| formula | symmetry | system | functional | remark | result | expt. |
|---|---|---|---|---|---|---|
| PtPdSe2S2 | - | nanosheet | PBEsol+SOC | doubtful | E_vac − E_CBM 4.47 eV | - |
| GeSb2STe3 | - | nanosheet, -3% in-plane uniaxial strain perpendicular to the shortest lattice vector | GGA-PBEsol | doubtful | E_vac − E_CBM 4.53 eV | - |
| Nb4TaN5 | P-6m2 | +1% uniaxial strain along [0001] | GGA-PBEsol | - | volume per atom 10.7 Å^3/atom | - |
| NbMo3Se4Te4 | P3m1 | - | PBE+D3(BJ) | - | D_calc 7.574 g cm⁻³; mean NN distance 2.622 Å; a 3.413 Å; lattice constant c 26.23 Å; average nearest-neighbor distance at the 6-coordinate Nb site 2.670 Å | - |
| TiSi2O6 | #21 | P = 3 GPa | r²SCAN+D3(BJ)-ATM | - | volume per atom 15.1 Å^3/atom | - |
| Ag3NbS4 | #215 | - | AM05+U | - | volume per atom 26.5 Å^3/atom | - |
| ordered In0.5Ga0.5P | #156 | +1% strain applied along the [11-20] axis | HSE06@PBE | - | calculated energy gap 1.37 eV | unstrained In0.5Ga0.5P (phase not stated): band gap = 1.8 eV |
| rock-salt VN | Fm-3m | on the lattice of VC | GGA-PBE | - | magnetic moment per atom 0.00 Bohr magnetons per atom | - |
| Sr2CuO3 | #71 | +1.5% strain applied along the [010] axis | GGA-PBE | - | calculated energy gap 0.00 eV | unstrained Sr2CuO3 (Immm): optical gap = 1.5 eV (roughly, the absorption edge, at an unstated temperature) |
| Al4P2AsSb | P-42m | -1.2% uniaxial strain along [110] | PBE+D3 | - | calculated smallest valence-to-conduction band gap at the same k-point 0.484 eV | - |
| MgSi2 | R-3m | +1.6% uniaxial strain along [0001], other dimensions held | CHGNet 0.3.0 (machine-learned potential) | - | energy relative to the unstrained structure 0.791 meV/atom; axial stress under uniaxial loading (tensile positive) 0.769 GPa | - |
| In2AlAsSb2 | Imm2 | -3% biaxial strain in the (001) plane | SevenNet-0 (machine-learned potential) | - | lowest zone-center optical phonon frequency (negative if imaginary) 41.74 cm-1 | - |
| SiO2 | #15 | - | non-SCC DFTB (tight binding) | - | volume per atom 13.9 Å^3/atom | volume = 17.22 Å³/atom (diffraction) |
| SnSb | #191 | P = 1.5 GPa | r²SCAN+SOC | - | mean density of states in a window of roughly ±0.2 eV centred on EF 0.481 states/eV per atom; average electron speed at the Fermi level 13.95 10⁵ m/s | - |
| WRh | #187 | - | SevenNet-0 (machine-learned potential) | - | GH 50.27 GPa; Young's modulus (Voigt–Reuss–Hill average) 142.9 GPa; elastic modulus C11 341.9 GPa; elastic modulus C12 292.4 GPa; elastic modulus C13 221.6 GPa; elastic modulus C33 584.3 GPa | - |
| GeSi2O6 | C222 | - | GGA-PBEsol | - | D_calc 2.833 g cm⁻³; mean NN distance 1.630 Å; a 5.143 Å; b-axis lattice constant 9.044 Å; lattice constant c 5.667 Å; average nearest-neighbor distance at the 4-coordinate Ge site 1.733 Å | - |
| TaNb2VO10 | #6 | - | GGA-PBEsol | - | calculated energy gap 1.60 eV | - |
| MgSnSb2 | #160 | - | GGA-PBE | - | enthalpy of formation -0.10 eV/atom | - |
| NbPtNi | #44 | - | GGA-PBE | - | enthalpy of formation -0.50 eV/atom | - |
| CdIn2Se2Te2 | #39 | - | MACE-MPA-0 (machine-learned potential) | - | volume per atom 34.0 Å^3/atom | - |
| Zn4Te3S | P-43m | -1.6% biaxial strain in the (001) plane | GGA-PBE | doubtful | average electron effective mass 0.12 m₀ | - |
| rock-salt ZrN | - | - | LDA | - | volume per atom 11.5 Å^3/atom | volume = 11.99 Å³/atom (diffraction) |
| ordered Si0.5Sn0.5 | #194 | - | PET-OMAD-S (machine-learned potential) | - | GH 23.45 GPa; Young's modulus (Voigt–Reuss–Hill average) 62.99 GPa; total-energy difference E − E_Pmm2 189.5 meV/atom; polycrystalline Poisson's ratio ν (Hill average) 0.343; longitudinal wave velocity of the polycrystalline aggregate 4.225 km s⁻¹; speed of sound (shear waves, polycrystal) 2.064 km s⁻¹ | - |
| RbHgBr3 | #221 | - | GGA-PBEsol | - | mean density of states in a window of roughly ±0.2 eV centred on EF 0.147 states/eV per atom | - |
| NbW | #65 | - | optB88-vdW | - | calculated energy gap 0.00 eV | - |
| Li16Sb2N8O | #148 | P = 3 GPa | PBE+D3 | - | calculated energy gap 2.77 eV | - |
| Ag2PbO2 | #15 | - | HSE06@PBE | - | calculated energy gap 2.44 eV | - |
| SnSi2O6 | #21 | - | LDA | - | calculated energy gap 3.08 eV | - |
| 4H-Si | #194 | - | r²SCAN | - | calculated smallest valence-to-conduction band gap at the same k-point 1.620 eV | Si (phase not stated): smallest direct gap = 3.4 eV (4.2 K, at the Γ point) |
| ordered PtGe0.375Si0.625 | #6 | +1% strain applied along the [100] axis | GGA-PBE | - | volume per atom 16.0 Å^3/atom | - |
| CaGd2HgO5 | #140 | - | PBE+U | - | enthalpy of formation -2.71 eV/atom | - |
| Sr2NbSnO6 | #123 | - | MACE-MPA-0 (machine-learned potential) | - | bulk elastic modulus 130 GPa | - |